DFT results

Formula	Space group	Case	Theory	Remark	Result	experimental value
monoclinic yttrium(III) selenide (Y2Se3)	C2/m	+3% biaxial strain in the (001) plane	SCAN0	-	computed smallest direct gap 3.451 eV	-
Pb4SnTe5	R-3m	-3% biaxial strain in the (0001) plane, other dimensions held	PBEsol	doubtful: the gap is so narrow that the bands may be crossed or inverted	computed smallest direct gap 0.282 eV	Pb0.8Sn0.2Te (alloy, Fm-3m): band gap = 0.21 eV (300 K, p-type, near-surface region, from extrapolation of capacitance curve, electrolyte capacitance-voltage)
hexagonal potassium metagallate (KGaO2)	P63/mmc	-	B1WC	-	computed smallest direct gap 4.952 eV	-
rhombohedral potassium niobate	-	+2.4% biaxial strain in the (11-20) plane, other dimensions held	GLLB-SC	-	computed smallest direct gap 5.587 eV	-
rhombohedral Hg1 Se2 Te3 Zn4	R3m	-2.4% uniaxial strain along [11-20]	HSE06	-	computed smallest direct gap 0.511 eV	-
MgSiP2	Pna21	-	HSE06	-	computed smallest direct gap 2.677 eV	MgSiP2 (chalcopyrite, I-42d): band gap = 2.03 eV
tetragonal CZTS (Cu2ZnSnS4)	I-4	-	revPBE0	-	computed smallest direct gap 2.024 eV	-
orthorhombic F5 In1 Sn1	Immm	-1.5% biaxial strain in the (001) plane	HSE06	-	computed smallest direct gap 3.898 eV	-
Ba2SrCaO4	P2/m	-	HSE06	-	computed smallest direct gap 3.777 eV	-
orthorhombic Ga1 Rh1 S1	Pmn21	-	HISS	-	computed smallest direct gap 1.250 eV	-
perovskite MgGeO3	Pnma	-	DD-r²SCANH	-	computed smallest direct gap 6.385 eV	MgGeO3 (Pbca): optical gap = 5.68 eV (polycrystal, 295 K, diffuse reflectance)
zinc-blende AlAs	F-43m	+1% biaxial strain in the (111) plane, other dimensions held	DD-r²SCANH	-	computed smallest direct gap 2.901 eV	unstrained AlAs (zinc blende, F-43m): smallest direct gap = 3.03 eV (300 K)
orthorhombic Cd1 S3 Zn2	Imm2	-	HSE06	-	computed smallest direct gap 2.772 eV	-
monoclinic Br1 Cl3 Li1 Rb1 Tl2	Pm	-	HSE06	-	computed smallest direct gap 4.374 eV	-
Cs2KRbPt2C4	Cm	-1% biaxial strain in the (010) plane	vdW-DF3-opt1	-	computed smallest direct gap 1.127 eV	-
monoclinic Cd2 Hg2 Te5 Zn1	Cm	-	HSE06	-	computed smallest direct gap 0.888 eV; hole mass (harmonic mean over directions) 0.167 m_e	-